1. Mg2Sc2Cu (space group I4/mmm, No. 139): hybrid DFT (HSE06) theoretical energy band gap 0.00 eV
2. CsPbI3 (space group Cmcm, No. 63): mTASK theoretical energy band gap 3.71 eV
3. CsRbV2N4 (space group F-43m), -1.2% biaxial strain in the (001) plane: DFT (r2SCAN) theoretical energy band gap 0.77 eV
4. RaCrS2 (space group P4/nmm, No. 129), ferromagnetic order: HSE03 (remark: doubtful) theoretical energy band gap 0.81 eV
5. Ti2Cu2GeSiSb2 (space group P-4m2, No. 115): DFT (r2SCAN) theoretical energy band gap 0.00 eV
6. PdSnBiSb (space group Pm, No. 6), in the NiSnBiSb lattice: hybrid DFT (HSE06) theoretical energy band gap 0.00 eV
7. YSc2Pb4 (space group Immm, No. 71): DFT (LDA) theoretical energy band gap 0.00 eV
8. In2Ga3As5 (space group Imm2, No. 44), biaxial ε∥ = +1%, (001) plane: hybrid DFT (HSE06) theoretical energy band gap 0.72 eV; vs experimental value: Ga0.6In0.4As (alloy, F-43m): band gap = 0.9 eV (polycrystal, direct, n-type, extrapolated to 0 K, optical absorption)
9. Sr4N2FBr (space group R-3m): hybrid DFT (HSE06) theoretical energy band gap 2.67 eV
10. Hf2S2TeSe (space group Pmc21, No. 26): r2SCAN+rVV10 (remark: doubtful: the gap is so narrow that the bands may be crossed or inverted) theoretical energy band gap 0.04 eV
11. La2PAs (space group P4/mmm): r2SCAN+D4 (remark: doubtful: the gap is so narrow that the bands may be crossed or inverted) theoretical energy band gap 0.06 eV
12. Bi2Se3 (space group P31c, No. 159), +2% (10-10) biaxial strain, out-of-plane dimension fixed: revM06 theoretical energy band gap 2.76 eV; vs experimental value: unstrained Bi2Se3 (trigonal layered, R-3m): band gap = 0.2 eV (optical measurement)
13. Co2Pd7 (space group P-31m, No. 162): DFT (r2SCAN) theoretical energy band gap 0.00 eV
14. YInCu2Te4 (space group P2/m, No. 10): hybrid DFT (HSE06) theoretical energy band gap 0.56 eV
15. Zr4CrCN4 (space group Imm2): hybrid DFT (HSE06) theoretical energy band gap 0.00 eV
16. anti-Ruddlesden–Popper Ca4As2O (space group I4/mmm, No. 139): B3LYP theoretical energy band gap 2.42 eV